First-principles data

strontianite (SrCO3) (Pnma, no. 62)
functional: HSEsol
unit-cell edge length a: 5.953 Å
length of lattice vector b: 5.066 Å
cell parameter along the c axis: 8.355 Å
measured: a = 6.02, b = 5.093, c = 8.376 Å (diffraction, on the paper's own axes)

RhAs3 (Im-3)
functional: rev-vdW-DF2
unit-cell edge length a: 8.532 Å
measured: a = 8.443 Å

WNa3O4Cl (P4/nmm, no. 129)
functional: r2SCAN0
unit-cell edge length a: 7.431 Å
cell parameter along the c axis: 5.293 Å
measured: a = 7.518, c = 5.36 Å (293 K, diffraction)

tetragonal Na3PS4 (P-421c)
functional: revPBE
unit-cell edge length a: 7.151 Å
cell parameter along the c axis: 7.306 Å
measured: a = 6.959, c = 7.083 Å (300 K, diffraction)